{"formula": "antifluorite magnesium methanide", "case": "+3% (001) biaxial strain, out-of-plane dimension fixed", "xc": "PBEsol", "remark": "without LO-TO splitting", "highest zone-center phonon [cm⁻¹]": 378}
{"formula": "AlTiSe", "sg": "P4/nmm", "case": "in the ZrAlSe lattice", "xc": "PBEsol+DMFT", "largest lasting moment of a d shell in the paramagnet [μB]": 0.254, "largest instantaneous moment of a d shell [μB]": 1.623, "mass enhancement of the quasiparticles": 1.215}
{"formula": "CuInSn", "sg": "P42/mmc", "xc": "r2SCAN+D3(BJ)-ATM", "remark": "doubtful", "energy relative to the F-43m structure [meV/atom]": 0.61}
{"formula": "ferroelectric lithium metaniobate", "sg": "R3c", "case": "shear strain of +1.2% between the [0001] and [1-100] directions", "xc": "LDA", "calculated smallest direct gap [eV]": 3.526, "experimental value": "unstrained LiNbO3 (R3c): smallest direct gap = 4.0 eV (single crystal, 298 K, direct transition)"}
{"formula": "Al2InP2As", "sg": "Imm2", "xc": "PBEsol", "volume [Å³ per atom]": 22.7}
{"formula": "AlGa3P2Sb2", "sg": "Cmm2", "case": "uniaxial strain ε = +3% along [001]", "xc": "HSE06", "longest distance from P to its first shell of neighbours [Å]": 2.442, "mean transverse strain [%]": -0.862}
{"formula": "L10 NiFe", "sg": "P4/mmm", "case": "+1.5% biaxial strain in the (110) plane, other dimensions held", "xc": "PBEsol+DMFT", "largest lasting moment of a d shell in the paramagnet [μB]": 2.321, "largest instantaneous moment of a d shell [μB]": 2.636}
{"formula": "orthorhombic tridymite (silicon(IV) oxide)", "sg": "C2221", "xc": "PET-OMAD-S+D3(BJ) (machine-learned potential)", "volume [Å³ per atom]": 14.4, "experimental value": "volume = 15.08 Å³/atom (diffraction)"}
{"formula": "MgCsSbBr6", "sg": "P312", "case": "P = 3 GPa", "xc": "HISS", "calculated band gap [eV]": 3.60}
{"formula": "AuZr4Ge", "sg": "I422", "xc": "r2SCAN", "resistivity times mean free path, ρλ (along c) [10⁻¹⁶ Ω m²]": 12.09}
{"formula": "InCuMg2S4", "sg": "I-42m", "xc": "PBEsol", "bulk modulus [GPa]": 66}
{"formula": "Sn4S5", "sg": "I4/m", "xc": "PET-OMAD-S (machine-learned potential)", "shear modulus (Hill average) [GPa]": 20.55, "Young's modulus (Hill average) [GPa]": 54.46, "elastic constant C11 [GPa]": 87.82, "elastic constant C12 [GPa]": 27.11, "elastic constant C13 [GPa]": 30.87, "elastic constant C33 [GPa]": 120.0}
{"formula": "TiLuSbO6", "sg": "P312", "xc": "PBEsol", "lowest optical phonon at the zone centre (negative if imaginary) [cm⁻¹]": 94.99, "mean electronic relative permittivity": 4.890, "long-wavelength refractive index (mean over directions)": 2.211, "birefringence (extraordinary less ordinary index)": -0.244}
{"formula": "BeCd4Te5", "sg": "R3m", "case": "uniaxial strain ε = -1% along [0001]", "xc": "r2SCAN", "remark": "without LO-TO splitting", "highest zone-center phonon [cm⁻¹]": 466}
{"formula": "In2Ca3O6", "sg": "I4/mmm", "xc": "vdW-DF2", "formation energy [eV per atom]": -2.43}
{"formula": "InAlCdSeTe3", "sg": "P1", "xc": "r2SCAN", "mean distance from In to its 4 nearest neighbours [Å]": 2.767}
{"formula": "barium aluminum tantalate", "sg": "Fm-3m", "case": "uniaxial strain ε = +1% along [001]", "xc": "PBEsol", "volume [Å³ per atom]": 12.6}
{"formula": "BaNa4Sb2", "sg": "R-3m", "xc": "PBEsol", "formation energy [eV per atom]": -0.60}
{"formula": "HfGe", "sg": "P63/mmc", "xc": "PBEsol", "calculated band gap [eV]": 0.00, "experimental value": "HfGe (Pnma): band gap = 0 eV (metallic, no gap)"}
{"formula": "TaLaBa2O6", "sg": "R-3", "case": "uniaxial strain ε = +1.6% along [1-100]", "xc": "r2SCAN", "remark": "doubtful: the cells may differ in a second way, such as a distortion that only some of them made, so their differences needn't come from the stated change", "lowest optical phonon at the zone centre (negative if imaginary) [cm⁻¹]": 67.36}
{"formula": "Cu4SnSb", "sg": "P4/mmm", "xc": "PBEsol", "lowest optical phonon at the zone centre (negative if imaginary) [cm⁻¹]": 36.76}
{"formula": "Al4FeNi3", "sg": "P4/mmm", "xc": "HSE06", "formation energy [eV per atom]": -0.50}
{"formula": "K2S2O5", "sg": "P21/m", "case": "biaxially strained by -2.25% in the (001) plane", "xc": "PET-MAD-S 1.6+D3(BJ) (machine-learned potential)", "remark": "without LO-TO splitting", "highest zone-center phonon [cm⁻¹]": 1164}
{"formula": "IrNbTaTi", "sg": "F-43m", "case": "biaxially strained by -1.5% in the (001) plane", "xc": "PET-MAD-S 1.6 (machine-learned potential)", "remark": "without LO-TO splitting", "highest zone-center phonon [cm⁻¹]": 243}
{"formula": "Al2CaTe4", "sg": "P4/nbm", "xc": "HSE06", "calculated band gap [eV]": 1.98}
{"formula": "AlCd2LiSe4", "sg": "I-4", "case": "P = 8 GPa", "xc": "SevenNet-l3i5 (machine-learned potential)", "volume [Å³ per atom]": 22.9}
{"formula": "WPbF6", "sg": "P312", "xc": "r2SCAN", "density [g/cm³]": 6.184, "mean distance to the nearest neighbour [Å]": 2.024, "lattice constant a [Å]": 5.309, "lattice constant c [Å]": 5.556, "mean distance from the Pb site to its 6 nearest neighbours [Å]": 2.479}
{"formula": "GaInPSb", "sg": "Pmm2", "case": "biaxially strained by +3% in the (100) plane", "xc": "MS0", "energy relative to the unstrained cell [meV/atom]": 20.16, "mean in-plane stress, positive in tension [GPa]": 3.722}
{"formula": "zinc-blende beryllium monosulfide", "xc": "rev-vdW-DF2", "formation energy [eV per atom]": -1.24, "experimental value": "formation enthalpy = -238 kJ/mol (298 K)"}
{"formula": "SnZrBa2O6", "sg": "P4/mmm", "xc": "PBEsol", "remark": "without LO-TO splitting", "highest zone-center phonon [cm⁻¹]": 714}
{"formula": "WMoRuCu", "sg": "Pmm2", "xc": "HSE06", "formation energy [eV per atom]": 0.23}
{"formula": "Ba3SrTa2O9", "sg": "P-3m1", "case": "+2.4% biaxial strain in the (10-10) plane", "xc": "HSE06", "calculated band gap [eV]": 4.96}